{"formula": "calcium bismuth tantalate", "sg": "I4/mmm, no. 139", "xc": "DFT (r2SCAN)", "strong-absorption edge at α = 10 × 10⁴ cm⁻¹ [eV]": 4.061, "reflectance (589 nm) [%]": 17.55, "index of refraction at 589 nm": 2.442, "extinction coefficient κ (λ = 589 nm)": 0.000, "index of refraction at 193 nm": 2.251, "extinction coefficient κ (λ = 193 nm)": 1.681}
{"formula": "pyrite-type GeN₂", "case": "-3% uniaxial strain along [111], other dimensions held", "xc": "evGW@r²SCAN", "strong-absorption edge at α = 10 × 10⁴ cm⁻¹ [eV]": 5.706, "reflectance (589 nm) [%]": 16.64, "index of refraction at 589 nm": 2.378, "extinction coefficient κ (λ = 589 nm)": 0.000, "index of refraction at 193 nm": 2.935, "extinction coefficient κ (λ = 193 nm)": 0.428}
{"formula": "Na₂ScBiSe₂S₂", "sg": "P2/m, no. 10", "case": "+1.5% biaxial strain in the (001) plane, other dimensions held", "xc": "v2-sregTM", "strong-absorption edge at α = 10 × 10⁴ cm⁻¹ [eV]": 2.465, "reflectance (589 nm) [%]": 30.27, "index of refraction at 589 nm": 3.446, "extinction coefficient κ (λ = 589 nm)": 0.014, "index of refraction at 193 nm": 1.057, "extinction coefficient κ (λ = 193 nm)": 1.355}
{"formula": "cubic silver(I) phosphate", "xc": "hybrid DFT (HSE06)", "strong-absorption edge at α = 10 × 10⁴ cm⁻¹ [eV]": 5.195, "reflectance (589 nm) [%]": 8.689, "index of refraction at 589 nm": 1.836, "extinction coefficient κ (λ = 589 nm)": 0.008, "index of refraction at 193 nm": 2.168, "extinction coefficient κ (λ = 193 nm)": 0.452, "experimental value": "refractive index 1.975 (powder, at 589 nm, grain immersion in index oils)"}